Calculated properties

According to r²SCAN, La₂BiAlO₆ (Fm3̄m, cubic) has a volume of 13.7 Å³/atom. At the GGA-PBEsol level, xenotime-type lutetium phosphate shows a volume of 11.5 Å³/atom. Experiment gives it a volume of 11.40 Å³/atom (diffraction). At the GFN1-xTB (tight binding) level, LiW₆Se₈ (R3̄, rhombohedral) shows a volume of 19.6 Å³/atom. According to GGA-PBEsol, LaSnAlTiO₆ (F4̄3m, cubic) has a volume of 11.3 Å³/atom. At the GGA-PBE level, TiTa₃NbC₅ (R3m, rhombohedral) (ε_biax = +0.75% in the (101̄0) plane) shows a volume of 11.2 Å³/atom. According to TPSS, B2 MgAg (Pm-3m) (+1.5% biaxial strain in the (001) plane) has a volume of 18.3 Å³/atom. As measured, unstrained MgAg (Pm-3m) has a volume of 16.85 Å³/atom (diffraction). According to revPBE, SnSi3 (P3m1) has a volume of 24.3 Å³/atom. At the r²SCAN level, Zr3Ge3N8 (R3) (+1% biaxial strain in the (0001) plane) shows a volume of 13.0 Å³/atom. According to r2SCAN+rVV10, AlBN₂ (Cmm2, orthorhombic) has a volume of 11.6 Å³/atom. At the LDA level, ordered In₀.₂₅Ga₀.₇₅P (R3m, rhombohedral) ([11̄00] axis strained uniaxially by -1.2%) shows a volume of 20.8 Å³/atom. At the GGA-PBEsol level, ordered Ta₀.₂₅Nb₀.₇₅W (Cmmm, orthorhombic) shows a volume of 16.5 Å³/atom. At the LDA level, LiNbO3-type zinc metagermanate (ε_biax = +1% in the (101̄0) plane) shows a volume of 9.4 Å³/atom. At the PET-MAD-S 1.6 (machine-learned potential) level, WRe (R3̄m, rhombohedral) (pressurized to 16 GPa) shows a volume of 14.6 Å³/atom. At the PBE+U level, RbCoZrF₇ (Cmcm, orthorhombic) shows a volume of 15.0 Å³/atom. According to GGA-PBEsol, Ba₂BiNbO₆ (P4/mmm, tetragonal) has a volume of 15.5 Å³/atom. According to PET-OMat-S (machine-learned potential), δ-niobium dihydride has a volume of 8.0 Å³/atom. As measured, it has a volume of 7.92 Å³/atom (diffraction). According to GGA-PBEsol, MoFe2B4 (Immm) (+1.5% uniaxial strain along [001]) has a volume of 8.2 Å³/atom. When unstrained MoFe2B4 (Immm) is measured, the volume is 8.47 Å³/atom (diffraction). According to GGA-PBEsol, Co₃NiSi₈ (Cmmm, orthorhombic) ([010] axis strained uniaxially by -1%) has a volume of 12.5 Å³/atom. According to r²SCAN, ZnSiN2 (R3m) has a volume of 10.5 Å³/atom. At the GGA-PBEsol level, Li4MoCrO8 (Amm2) (-0.8% uniaxial strain along [010]) shows a volume of 11.1 Å³/atom. At the GGA-PBE level, RuCo₂NiSi₈ (Cm, monoclinic) shows a volume of 13.5 Å³/atom. According to PET-MAD-S 1.6 (machine-learned potential), ScVPSb (P63mc) (at 10 GPa) has a volume of 17.1 Å³/atom. According to PET-OMat-S (machine-learned potential), AuAgAl₄ (Cccm, orthorhombic) has a volume of 17.8 Å³/atom. At the MACE-MPA-0 (machine-learned potential) level, WMoO₅ (Amm2, orthorhombic) shows a volume of 14.3 Å³/atom.